Computed values

| formula | symmetry | functional | ΔH$_{f}$ [eV atom⁻¹] | measured |
|---|---|---|---|---|
| Mg$_{2}$PtSb | Fm$\bar{3}$m | DFT (r2SCAN) | -0.41 | - |
| Be$_{3}$Re | Pm$\bar{3}$m | DFT (r2SCAN) | -0.17 | - |
| CsDySiS4 | P212121 | DFT (r2SCAN) | -1.68 | - |
| SrMg3P | Pm-3m | DFT (r2SCAN) | -0.07 | - |
| AcBeHSn | P3m1 | DFT (r2SCAN) | -0.63 | - |
| AuF$_{6}$Hg$_{2}$Sb | R$\bar{3}$ | r2SCAN+rVV10 | -1.80 | - |
| AgAl$_{3}$Ca$_{2}$ | R$\bar{3}$m | DFT (r2SCAN) | -0.35 | - |
| KNaGa2H8 | R-3m | r2SCAN+rVV10 | -0.22 | - |
| spinel Y2CdSe4 | Fd-3m | r2SCAN+rVV10 | -1.77 | - |
| LiWO3 | R3c | DFT (r2SCAN) | -2.28 | - |
| Ge$_{3}$Y | Cmcm | vdW-DF-cx | -0.55 | - |
| Bi$_{2}$CsPt$_{2}$ | I4/mmm | DFT (PBE) | -0.25 | - |
| Be$_{3}$Ru | Pmmn | DFT (r2SCAN) | -0.40 | - |
| Al$_{3}$Ca$_{4}$Ga$_{3}$O$_{12}$Te | P$\bar{4}$3n | DFT (r2SCAN) | -2.80 | - |
| Zr2Se2S | C2/m | DFT (r2SCAN) | -1.67 | - |
| B$_{2}$LaNiRh$_{2}$ | Cmmm | DFT (r2SCAN) | -0.61 | - |
| BaCuAg | Pmma | DFT (r2SCAN) | -0.13 | - |
| Br$_{3}$Sb | Pnma | r2SCAN+D4 | -0.66 | Br3Sb (phase not stated): formation enthalpy -62 kcal/mol (298 K) |
| V3Tc2 | P4/mmm | DFT (r2SCAN) | -0.40 | - |
| Ge$_{2}$HgSm$_{2}$ | P4/mbm | DFT (r2SCAN) | -0.80 | - |
| CsF | P6$_{3}$/mmc | DFT (r2SCAN) | -2.82 | CsF (Fm-3m): formation enthalpy -553.4 kJ/mol (298.15 K, evaluated thermochemical data) |
| BeCN$_{2}$ | Pc | DFT (r2SCAN) | -0.59 | - |
| O$_{3}$Re | Cmcm | DFT (r2SCAN) | -1.57 | O3Re (cubic, Pm-3m): formation enthalpy -610.9 kJ/mol, or -1.583 eV/atom (298 K) |
| Bi$_{2}$Cl$_{3}$O$_{3}$Y | P2$_{1}$/m | r2SCAN+D4 | -2.16 | - |